Compound  Symmetry  Case  Theory  Remark  Result  lab value
CsRbS4Sn2Sr  #8  -  HSE06 hybrid DFT  -  volume per atom 32.0 Å^3/atom  -
AgAu  #164  neutral Ar interstitial, supercell of 36 atoms  r2SCAN meta-GGA  -  largest displacement magnitude among host-lattice atoms 0.477 Å  -
Ca2Ga2Al5  P4/mmm  Sn substituting for Ga, 1 in 8  HSE06 hybrid DFT  -  density of states within about 0.4 eV of the Fermi energy 0.283 states/eV per atom  -
Ti3W4  #166  (0001) face, t_film = 12.7 Å  HSE06 hybrid DFT  doubtful: it includes the strain energy of another functional's geometry  surface energy γ 3.41 J/m2  -
MoRhCo2  P3m1  (11-20) surface, 4.0 Å film  HSE06 hybrid DFT  -  computed bandgap energy 0.00 eV  -
Cd3Hg2S2Te3  #8  (010) face, t_film = 8.8 Å  HSE03  -  electron affinity 4.05 eV  -
La2Ir2RhHg  C2/m  -  r2SCAN+SOC  -  density of states within about 0.4 eV of the Fermi energy 0.677 states/eV per atom  -
MgSc6Sn  #187  -  r2SCAN meta-GGA  -  elastic stiffness c33 116.8 GPa; elastic stiffness c44 42.71 GPa; Poisson's ratio (Hill) 0.247; longitudinal wave velocity of the polycrystalline aggregate 5.472 km s⁻¹; shear sound speed (polycrystalline) 3.170 km s⁻¹; Debye temperature from elastic constants 366.0 K  -
Au2Nb  #139  -  DFT (PBEsol)  -  frequency of the lowest Γ-point optical mode (negative values denote imaginary frequencies) 82.99 cm-1  -
orthorhombic N2SiZn  -  As replacing N (site 2 of 2), substitution level 1/16  DD-RSH-CAM  -  computed maximum gap around the Fermi energy 4.082 eV; computed E_LUMO − E_HOMO 4.082 eV  -
Al2In3P4Sb  #8  neutral In-on-Al antisite defect (next to 3 P and 1 Sb), 30 atoms per supercell, pure elements as reference  WC  doubtful: it includes the strain energy of another functional's geometry  formation energy 0.33 eV  -
GaGeSnY2  #11  Cd replacing Ga, substitution level 1/6  DFT (PBEsol)  -  energy of substitution 1.01 eV  -
Y3PSe2  -  (10-10) film, about 14 Å thick ({211} on the underlying cubic axes), with In for the outermost Y  DFT (PBEsol)  -  mean NN distance 2.762 Å; vertical distance between the top and bottom atoms 13.14 Å; minimum distance d_min from a substitution site to any atom in the rest of the slab 2.740 Å  -
BaCd2Cs2O4  #12  (010) face, t_film = 5.9 Å  rVV10  -  ionisation energy 3.78 eV  -
ilmenite-type CaO3Sn  -  Ba replacing Ca, substitution level 1/6  r2SCAN-L  -  computed maximum gap around the Fermi energy 3.209 eV; computed E_LUMO − E_HOMO 3.209 eV  undoped CaO3Sn (R-3): band gap = 4.4 eV (powder, optical absorption)
Mo3S6Te2Zr  #156  neutral Mo-on-Te antisite defect (site 1 of 2), 36 atoms per supercell, pure elements as reference  vdW-DF-cx  doubtful: it includes the strain energy of another functional's geometry  formation energy 3.97 eV  -